Computed values

Q: What does DFT-r2SCAN give for Al4CuAu in Cmme?
A: The volume is 16 Å³ per atom.

Task: estimate the DFT-PBEsol result for Al3In5Ga2As10 in Pm.
Answer: volume 25 Å³ per atom

Q: What does DFT-PBE give for PdFe3N in Pm-3m?
A: The volume is 11 Å³ per atom.

Q: What does PET-OMAD-S (machine-learned potential) give for Al3NAs2 in I-4m2?
A: The volume is 18 Å³ per atom.

Q: What does r2SCAN+D3(BJ) give for Sb2Se2Te in R3m?
A: The volume is 29 Å³ per atom.
Experimentally, it has a volume of 28.79 Å³/atom (diffraction).

Task: estimate the PET-OMat-S (machine-learned potential) result for BiInAg in Imm2.
Answer: volume 26 Å³ per atom

Task: estimate the optB88-vdW result for MoWS4 in P-6m2.
Answer: volume 18 Å³ per atom

Q: What does DFT-PBE give for CoFe4 in I4/mmm?
A: The volume is 12 Å³ per atom.

Q: What does PET-MAD-S 1.6 (machine-learned potential) give for GaInNAs in R3m?
A: The volume is 19 Å³ per atom.

Q: What does MACE-MPA-0 (machine-learned potential) give for ZnMg3Cd2O6 in P1?
A: The volume is 14 Å³ per atom.

Q: What does DFT-PBE give for Al2SrSi2 in P-3m1?
A: The volume is 23 Å³ per atom.

Task: estimate the DFT (LDA) result for rock-salt magnesium selenide in Fm-3m.
Answer: volume 20 Å³ per atom